CaMg2Bi2 (P-3m1): calculated and measured properties

Bulk modulus
- calculated, r2SCAN+D4: 39.88 GPa
- calculated, PET-OMAD-S (machine-learned potential): 35.42 GPa
- calculated, WC: 38.62 GPa
- calculated, MACE-MPA-0+D3(BJ) (machine-learned potential): 39.93 GPa
- calculated, PBEsol+D3(BJ)-ATM: 42.2 GPa
- calculated, GGA-PBE: 35.33 GPa
- calculated, r2SCAN+rVV10: 40 GPa
- calculated, RPBE: 33.1 GPa
- calculated, GGA-PBEsol: 38.25 GPa
- calculated, LDA: 42.14 GPa
- calculated, PET-OMat-S (machine-learned potential): 34.45 GPa
- calculated, SevenNet-l3i5+D3(BJ) (machine-learned potential): 39.58 GPa
- calculated, r²SCAN: 39 GPa
- calculated, SevenNet-l3i5 (machine-learned potential): 35.36 GPa
- measured: 36 GPa (resonant ultrasound spectroscopy)

Lattice constant a
- calculated, HSEsol: 4.719 Å
- calculated, LDA: 4.678 Å
- calculated, r2SCANh: 4.746 Å
- calculated, r2SCAN0: 4.731 Å
- calculated, vdW-DF3-opt2: 4.746 Å
- calculated, MS2: 4.75 Å
- calculated, GGA-PBEsol: 4.733 Å
- calculated, r²SCAN: 4.747 Å
- calculated, PBE+D3: 4.715 Å
- calculated, SCAN: 4.745 Å
- calculated, optB88-vdW: 4.759 Å
- calculated, GGA-PBE: 4.787 Å
- calculated, HSE: 4.754 Å
- calculated, PBE0: 4.754 Å
- measured: 4.724 Å (173 K, diffraction)
- measured: 4.733 Å (CaAl2Si2 type, trigonal, 300 K, neutron powder diffraction)
- measured: 4.73 Å (Al2CaSi2 type, X-ray diffraction)

Lattice constant c
- calculated, GGA-PBE: 7.721 Å
- calculated, BLYP: 7.882 Å
- calculated, LDA: 7.487 Å
- calculated, vdW-DF3-opt2: 7.623 Å
- calculated, SCAN: 7.646 Å
- calculated, r2SCANh: 7.702 Å
- calculated, GGA-PBEsol: 7.593 Å
- calculated, revPBE: 7.807 Å
- calculated, r²SCAN: 7.704 Å
- calculated, HSE06+D3: 7.501 Å
- calculated, PBE0: 7.697 Å
- calculated, rev-vdW-DF2: 7.643 Å
- calculated, rVV10: 7.733 Å
- calculated, HSE: 7.694 Å
- measured: 7.678 Å (CaAl2Si2 type, trigonal, 300 K, neutron powder diffraction)
- measured: 7.651 Å (173 K, diffraction)
- measured: 7.68 Å (Al2CaSi2 type, X-ray diffraction)

Density
- calculated, r²SCAN: 5.594 g/cm³
- calculated, GGA-PBEsol: 5.707 g/cm³
- calculated, HSE: 5.59 g/cm³
- calculated, GGA-PBE: 5.487 g/cm³
- calculated, r2SCANh: 5.61 g/cm³
- calculated, HSE06+D3: 5.98 g/cm³
- calculated, r2SCAN+rVV10: 5.66 g/cm³
- measured: 5.8 g/cm³ (Al2CaSi2 type, direct density measurement)

Lattice thermal conductivity at 300 K
- calculated, PET-OMAD-S (machine-learned potential): 3.567 W/(m K)
- calculated, Slack's formula on r2SCAN+rVV10's elastic constants: 7.5 W/(m K)
- calculated, PET-OMAD-S+D3(BJ) (machine-learned potential): 4.734 W/(m K)
- calculated, Boltzmann equation in the hybrid HSE06, by the Boltzmann equation in HSE06: 4.42 W/(m K)
- calculated, PET-MAD-S 1.6 (machine-learned potential): 3.844 W/(m K)
- calculated, r²SCAN: 4.766 W/(m K)
- calculated, Boltzmann equation in r2SCAN+rVV10: 5.08 W/(m K)
- calculated, GGA-PBEsol: 3.845 W/(m K)
- calculated, r2SCAN+rVV10: 5.1 W/(m K)
- calculated, Boltzmann equation in r2SCAN: 4.75 W/(m K)
- calculated, Boltzmann equation in PBEsol: 3.93 W/(m K)
- calculated, Boltzmann equation in PET-MAD (on a structure that the potential relaxed and DFT didn't), by the Boltzmann equation in a learned potential: 3.9 W/(m K)
- calculated, PET-OMat-S+D3(BJ) (machine-learned potential): 3.93 W/(m K)
- measured: 2.9 W/(m K) (thermal conductivity, polycrystal, 302 K, less the electrons' part)

Volume
- calculated, r2SCAN+rVV10: 29.72 Å³/atom
- calculated, LDA: 28.45 Å³/atom
- calculated, r2SCAN0: 29.83 Å³/atom
- calculated, GGA-PBE: 30.68 Å³/atom
- calculated, BLYP: 32 Å³/atom
- calculated, r²SCAN: 30.08 Å³/atom
- calculated, GGA-PBEsol: 29.48 Å³/atom
- calculated, PBE0: 30.12 Å³/atom
- calculated, r2SCAN+D3(BJ): 29.61 Å³/atom
- calculated, HSE: 30.12 Å³/atom
- calculated, revTPSS: 29.98 Å³/atom
- calculated, optB88-vdW: 30.07 Å³/atom
- calculated, revPBE: 31.58 Å³/atom
- calculated, MS2: 29.81 Å³/atom
- measured: 29.76 Å³/atom (diffraction)
- measured: 29.57 Å³/atom (173 K, diffraction)